{"compound": "GeB2F8", "space_group": "No. 12", "method": "r2SCAN+rVV10", "germanium electric field gradient (Vzz) [×10²¹ V/m²]": -4.98, "quadrupole asymmetry parameter for germanium": 0.17, "magnitude of the Ge quadrupole coupling constant [MHz]": 23.6, "Ge NQR frequency ν_NQR (highest line) [MHz]": 3.93, "boron electric field gradient (Vzz) [×10²¹ V/m²]": -0.30, "quadrupole asymmetry parameter for boron": 0.36}
{"compound": "IrRhLa2B2N2", "space_group": "No. 115", "method": "r2SCAN meta-GGA", "lanthanum electric field gradient (Vzz) [×10²¹ V/m²]": -9.75, "quadrupole asymmetry parameter for lanthanum": 0.09, "magnitude of the La quadrupole coupling constant [MHz]": 48.6, "La NQR frequency ν_NQR (highest line) [MHz]": 10.4, "rhodium electric field gradient (Vzz) [×10²¹ V/m²]": 21.6, "quadrupole asymmetry parameter for rhodium": 0.00}
{"compound": "Ca2Ni3Zn2", "space_group": "C2/m", "method": "r2SCAN meta-GGA", "calcium electric field gradient (Vzz) [×10²¹ V/m²]": 2.97, "quadrupole asymmetry parameter for calcium": 0.30, "magnitude of the Ca quadrupole coupling constant [MHz]": 2.93, "Ca NQR frequency ν_NQR (highest line) [MHz]": 0.622, "zinc electric field gradient (Vzz) [×10²¹ V/m²]": -4.93, "quadrupole asymmetry parameter for zinc": 0.83}
{"compound": "Sn4BiTe7", "space_group": "No. 164", "method": "r2SCAN+rVV10", "bismuth electric field gradient (Vzz) [×10²¹ V/m²]": 6.54, "quadrupole asymmetry parameter for bismuth": 0.00, "magnitude of the Bi quadrupole coupling constant [MHz]": 66.8, "Bi NQR frequency ν_NQR (highest line) [MHz]": 11.1}
{"compound": "La3SbTe2", "space_group": "P-3m1", "method": "r2SCAN+rVV10", "antimony electric field gradient (Vzz) [×10²¹ V/m²]": 1.58, "quadrupole asymmetry parameter for antimony": 0.00, "magnitude of the Sb quadrupole coupling constant [MHz]": 20.7, "Sb NQR frequency ν_NQR (highest line) [MHz]": 6.21, "tellurium electric field gradient (Vzz) [×10²¹ V/m²]": -0.76, "quadrupole asymmetry parameter for tellurium": 0.00}
{"compound": "Sn3HgSbAs", "space_group": "No. 11", "method": "r2SCAN+rVV10", "antimony electric field gradient (Vzz) [×10²¹ V/m²]": 6.39, "quadrupole asymmetry parameter for antimony": 0.97, "magnitude of the Sb quadrupole coupling constant [MHz]": 83.9, "Sb NQR frequency ν_NQR (highest line) [MHz]": 22.3, "arsenic electric field gradient (Vzz) [×10²¹ V/m²]": 1.75, "quadrupole asymmetry parameter for arsenic": 0.67}
{"compound": "SrTlLiF6", "space_group": "No. 149", "method": "r2SCAN meta-GGA", "strontium electric field gradient (Vzz) [×10²¹ V/m²]": -2.43, "quadrupole asymmetry parameter for strontium": 0.00, "magnitude of the Sr quadrupole coupling constant [MHz]": 17.9, "Sr NQR frequency ν_NQR (highest line) [MHz]": 2.98, "fluorine electric field gradient (Vzz) [×10²¹ V/m²]": 8.71, "quadrupole asymmetry parameter for fluorine": 0.30}
{"compound": "NbBa3As3O", "space_group": "No. 62", "method": "r2SCAN+rVV10", "niobium electric field gradient (Vzz) [×10²¹ V/m²]": -4.33, "quadrupole asymmetry parameter for niobium": 0.44, "magnitude of the Nb quadrupole coupling constant [MHz]": 33.5, "Nb NQR frequency ν_NQR (highest line) [MHz]": 5.50, "oxygen electric field gradient (Vzz) [×10²¹ V/m²]": -0.34, "quadrupole asymmetry parameter for oxygen": 0.36}
{"compound": "IrO2H5Cl6", "space_group": "C2/c", "method": "r2SCAN+rVV10", "oxygen electric field gradient (Vzz) [×10²¹ V/m²]": -15.6, "quadrupole asymmetry parameter for oxygen": 0.48, "magnitude of the O quadrupole coupling constant [MHz]": 9.68, "O NQR frequency ν_NQR (highest line) [MHz]": 2.79}
{"compound": "Mn2GdRaO5", "space_group": "No. 123", "method": "r2SCAN+U", "radium electric field gradient (Vzz) [×10²¹ V/m²]": 24.6, "quadrupole asymmetry parameter for radium": 0.00, "gadolinium electric field gradient (Vzz) [×10²¹ V/m²]": -0.81, "quadrupole asymmetry parameter for gadolinium": 0.00, "magnitude of the Gd quadrupole coupling constant [MHz]": 25.0, "Gd NQR frequency ν_NQR (highest line) [MHz]": 12.5}
{"compound": "Sn2Be2As3P", "space_group": "No. 5", "method": "r2SCAN meta-GGA", "phosphorus electric field gradient (Vzz) [×10²¹ V/m²]": -7.97, "quadrupole asymmetry parameter for phosphorus": 0.53}
{"compound": "C20H13ClO3", "space_group": "P-1", "method": "r2SCAN+rVV10", "chlorine electric field gradient (Vzz) [×10²¹ V/m²]": 35.5, "quadrupole asymmetry parameter for chlorine": 0.13, "magnitude of the Cl quadrupole coupling constant [MHz]": 70.2, "Cl NQR frequency ν_NQR (highest line) [MHz]": 35.2}
{"compound": "TlUO2(HSeO3)(SeO3)", "space_group": "P21/c", "method": "r2SCAN meta-GGA", "thallium electric field gradient (Vzz) [×10²¹ V/m²]": 6.86, "quadrupole asymmetry parameter for thallium": 0.57, "uranium electric field gradient (Vzz) [×10²¹ V/m²]": 94.3, "quadrupole asymmetry parameter for uranium": 0.27, "hydrogen electric field gradient (Vzz) [×10²¹ V/m²]": 2.95, "quadrupole asymmetry parameter for hydrogen": 0.15}
{"compound": "In2CrHf6", "space_group": "No. 189", "method": "r2SCAN meta-GGA", "chromium electric field gradient (Vzz) [×10²¹ V/m²]": 6.05, "quadrupole asymmetry parameter for chromium": 0.02, "magnitude of the Cr quadrupole coupling constant [MHz]": 22.0, "Cr NQR frequency ν_NQR (highest line) [MHz]": 11.0, "indium electric field gradient (Vzz) [×10²¹ V/m²]": 17.0, "quadrupole asymmetry parameter for indium": 0.00}
{"compound": "InIrDy", "space_group": "No. 189", "method": "r2SCAN meta-GGA", "indium electric field gradient (Vzz) [×10²¹ V/m²]": -3.26, "quadrupole asymmetry parameter for indium": 1, "magnitude of the In quadrupole coupling constant [MHz]": 60.9, "In NQR frequency ν_NQR (highest line) [MHz]": 9.28}
{"compound": "CuNaK2F6", "space_group": "No. 225", "method": "r2SCAN meta-GGA", "potassium electric field gradient (Vzz) [×10²¹ V/m²]": 0.00, "sodium electric field gradient (Vzz) [×10²¹ V/m²]": 0.00, "copper electric field gradient (Vzz) [×10²¹ V/m²]": -0.015, "quadrupole asymmetry parameter for copper": 0.00, "magnitude of the Cu quadrupole coupling constant [MHz]": 0.082, "Cu NQR frequency ν_NQR (highest line) [MHz]": 0.041}
{"compound": "Os2K3RbO6", "space_group": "No. 147", "method": "r2SCAN meta-GGA", "rubidium electric field gradient (Vzz) [×10²¹ V/m²]": -2.64, "quadrupole asymmetry parameter for rubidium": 0.00, "magnitude of the Rb quadrupole coupling constant [MHz]": 8.51, "Rb NQR frequency ν_NQR (highest line) [MHz]": 4.26, "oxygen electric field gradient (Vzz) [×10²¹ V/m²]": 3.74, "quadrupole asymmetry parameter for oxygen": 0.59}
{"compound": "UNTe", "space_group": "No. 129", "method": "r2SCAN meta-GGA", "nitrogen electric field gradient (Vzz) [×10²¹ V/m²]": -0.18, "quadrupole asymmetry parameter for nitrogen": 0.67, "magnitude of the N quadrupole coupling constant [MHz]": 0.087, "N NQR frequency ν_NQR (highest line) [MHz]": 0.079, "tellurium electric field gradient (Vzz) [×10²¹ V/m²]": -1.80, "quadrupole asymmetry parameter for tellurium": 0.77}
{"compound": "Ca3NiAg", "space_group": "P21/m", "method": "r2SCAN meta-GGA", "nickel electric field gradient (Vzz) [×10²¹ V/m²]": 1.27, "quadrupole asymmetry parameter for nickel": 0.36, "magnitude of the Ni quadrupole coupling constant [MHz]": 4.99, "Ni NQR frequency ν_NQR (highest line) [MHz]": 2.55, "silver electric field gradient (Vzz) [×10²¹ V/m²]": -3.48, "quadrupole asymmetry parameter for silver": 0.37}
{"compound": "PdCoSb6", "space_group": "No. 12", "method": "r2SCAN+rVV10", "cobalt electric field gradient (Vzz) [×10²¹ V/m²]": -1.89, "quadrupole asymmetry parameter for cobalt": 0.47, "magnitude of the Co quadrupole coupling constant [MHz]": 19.2, "Co NQR frequency ν_NQR (highest line) [MHz]": 4.01, "palladium electric field gradient (Vzz) [×10²¹ V/m²]": -1.82, "quadrupole asymmetry parameter for palladium": 0.61}
{"compound": "Co2AgK3Cl8", "space_group": "No. 164", "method": "r2SCAN+U+rVV10", "silver electric field gradient (Vzz) [×10²¹ V/m²]": -1.75, "quadrupole asymmetry parameter for silver": 0.07, "cobalt electric field gradient (Vzz) [×10²¹ V/m²]": 0.80, "quadrupole asymmetry parameter for cobalt": 0.03, "magnitude of the Co quadrupole coupling constant [MHz]": 8.11, "Co NQR frequency ν_NQR (highest line) [MHz]": 1.74}
{"compound": "Bi2CdMgCs2", "space_group": "No. 115", "method": "r2SCAN+rVV10", "cesium electric field gradient (Vzz) [×10²¹ V/m²]": -0.88, "quadrupole asymmetry parameter for cesium": 0.78, "magnitude of the Cs quadrupole coupling constant [MHz]": 0.073, "Cs NQR frequency ν_NQR (highest line) [MHz]": 0.015, "magnesium electric field gradient (Vzz) [×10²¹ V/m²]": -0.066, "quadrupole asymmetry parameter for magnesium": 0.00}
{"compound": "Zn3AuNa2", "space_group": "No. 166", "method": "r2SCAN meta-GGA", "sodium electric field gradient (Vzz) [×10²¹ V/m²]": 0.09, "quadrupole asymmetry parameter for sodium": 0.00, "magnitude of the Na quadrupole coupling constant [MHz]": 0.222, "Na NQR frequency ν_NQR (highest line) [MHz]": 0.111, "zinc electric field gradient (Vzz) [×10²¹ V/m²]": -4.01, "quadrupole asymmetry parameter for zinc": 0.39}
{"compound": "AlNiLa", "space_group": "No. 62", "method": "r2SCAN meta-GGA", "lanthanum electric field gradient (Vzz) [×10²¹ V/m²]": 12.3, "quadrupole asymmetry parameter for lanthanum": 0.08, "magnitude of the La quadrupole coupling constant [MHz]": 61.2, "La NQR frequency ν_NQR (highest line) [MHz]": 13.1, "nickel electric field gradient (Vzz) [×10²¹ V/m²]": 7.55, "quadrupole asymmetry parameter for nickel": 0.19}
{"compound": "SnAl2Ga4", "space_group": "No. 2", "method": "r2SCAN meta-GGA", "aluminum electric field gradient (Vzz) [×10²¹ V/m²]": -1.49, "quadrupole asymmetry parameter for aluminum": 0.26, "magnitude of the Al quadrupole coupling constant [MHz]": 5.27, "Al NQR frequency ν_NQR (highest line) [MHz]": 1.56, "tin electric field gradient (Vzz) [×10²¹ V/m²]": 10.2, "quadrupole asymmetry parameter for tin": 0.54}
{"compound": "Rh3Y2Ge", "space_group": "No. 166", "method": "r2SCAN meta-GGA", "yttrium electric field gradient (Vzz) [×10²¹ V/m²]": 2.98, "quadrupole asymmetry parameter for yttrium": 0.00, "rhodium electric field gradient (Vzz) [×10²¹ V/m²]": 8.77, "quadrupole asymmetry parameter for rhodium": 0.79, "germanium electric field gradient (Vzz) [×10²¹ V/m²]": -6.56, "quadrupole asymmetry parameter for germanium": 0.00}
{"compound": "calcium magnesium disilicate", "space_group": "No. 15", "method": "r2SCAN meta-GGA", "calcium electric field gradient (Vzz) [×10²¹ V/m²]": 2.96, "quadrupole asymmetry parameter for calcium": 0.26, "magnitude of the Ca quadrupole coupling constant [MHz]": 2.92, "Ca NQR frequency ν_NQR (highest line) [MHz]": 0.622, "magnesium electric field gradient (Vzz) [×10²¹ V/m²]": -3.72, "quadrupole asymmetry parameter for magnesium": 0.16, "measured": "field gradient asymmetry = 0.75 (for Mg, by magic-angle-spinning NMR, on a powder)"}
{"compound": "tetragonal Ni2BaAs2", "method": "r2SCAN meta-GGA", "barium electric field gradient (Vzz) [×10²¹ V/m²]": -5.01, "quadrupole asymmetry parameter for barium": 0.00, "magnitude of the Ba quadrupole coupling constant [MHz]": 28.6, "Ba NQR frequency ν_NQR (highest line) [MHz]": 14.3, "nickel electric field gradient (Vzz) [×10²¹ V/m²]": 0.84, "quadrupole asymmetry parameter for nickel": 0.00}
{"compound": "Sn4Ag3Sr2Ge", "space_group": "No. 115", "method": "r2SCAN meta-GGA", "strontium electric field gradient (Vzz) [×10²¹ V/m²]": -1.86, "quadrupole asymmetry parameter for strontium": 0.89, "magnitude of the Sr quadrupole coupling constant [MHz]": 13.7, "Sr NQR frequency ν_NQR (highest line) [MHz]": 2.13, "germanium electric field gradient (Vzz) [×10²¹ V/m²]": -7.94, "quadrupole asymmetry parameter for germanium": 0.00}
{"compound": "Ni3Ti2Zr3", "space_group": "No. 193", "method": "r2SCAN meta-GGA", "zirconium electric field gradient (Vzz) [×10²¹ V/m²]": -4.78, "quadrupole asymmetry parameter for zirconium": 0.81, "magnitude of the Zr quadrupole coupling constant [MHz]": 20.3, "Zr NQR frequency ν_NQR (highest line) [MHz]": 5.55, "titanium electric field gradient (Vzz) [×10²¹ V/m²]": 5.14, "quadrupole asymmetry parameter for titanium": 0.00}
{"compound": "C10H20Cl2N2O2Si2", "space_group": "P21/c", "method": "r2SCAN+rVV10", "nitrogen electric field gradient (Vzz) [×10²¹ V/m²]": -7.45, "quadrupole asymmetry parameter for nitrogen": 0.18, "magnitude of the N quadrupole coupling constant [MHz]": 3.68, "N NQR frequency ν_NQR (highest line) [MHz]": 2.92, "silicon electric field gradient (Vzz) [×10²¹ V/m²]": 11.1, "quadrupole asymmetry parameter for silicon": 0.19}
{"compound": "ScBi2Tl3Se6", "space_group": "No. 12", "method": "r2SCAN+rVV10", "bismuth electric field gradient (Vzz) [×10²¹ V/m²]": -2.63, "quadrupole asymmetry parameter for bismuth": 0.24, "magnitude of the Bi quadrupole coupling constant [MHz]": 26.8, "Bi NQR frequency ν_NQR (highest line) [MHz]": 4.45, "scandium electric field gradient (Vzz) [×10²¹ V/m²]": 0.33, "quadrupole asymmetry parameter for scandium": 0.76}